According to DFT-LDA, CaTl3 (space group Pm-3m) has a volume of 25.5 Å3/atom. Experiment gives CaTl3 (Pm-3m) a volume of 27.54 Å³/atom (diffraction). According to DFT (PBEsol), B2 MgAg (+1.5% (001) biaxial strain) (remark: doubtful: the k-mesh, or the interpolation on it, may be too coarse) has a volume of 17.9 Å3/atom. As measured, unstrained MgAg (Pm-3m) has a volume of 17.64 Å³/atom (diffraction). At the DFT (PBE) level, B1 scandium monoselenide shows a volume of 20.5 Å3/atom. Experimentally, it has a volume of 20.09 Å³/atom (diffraction). According to DFT (PBEsol), rock-salt cesium chloride (space group Fm-3m) has a volume of 40.9 Å3/atom. Measurements on it find a volume of 43.24 Å³/atom (diffraction). At the DFT (PBE) level, TiTaAl2 (space group P4/mmm) shows a volume of 16.5 Å3/atom. At the DFT (PBEsol) level, MgCdHgS3 (space group P3m1) shows a volume of 24.3 Å3/atom. At the DFT (PBE) level, zinc-blende boron phosphide (space group F-43m) (uniaxial strain ∥ [111]: -2.4%) shows a volume of 11.6 Å3/atom. In experiments on unstrained BP (F-43m), the volume is 11.77 Å³/atom (diffraction). At the PET-OMAD-S (machine-learned potential) level, rock-salt AgCl (space group Fm-3m) (at 6 GPa) shows a volume of 18.5 Å3/atom. When AgCl (Fm-3m) at ambient pressure is measured, the volume is 21.33 Å³/atom (diffraction). At the PBEsol+D3(BJ) level, zinc-blende AlAs (space group F-43m) shows a volume of 22.4 Å3/atom. In experiments on it, the volume is 22.67 Å³/atom (diffraction). At the PBE+D3 level, 2H-tin disulfide (space group P-3m1) (+1% (0001) biaxial strain) shows a volume of 23.6 Å3/atom. At the DFT (PBE) level, Mg3Be (space group P63/mmc) shows a volume of 18.6 Å3/atom. According to PET-OMAD-S (machine-learned potential), TaNbRu2Sb2 (space group P-4m2) has a volume of 19.1 Å3/atom.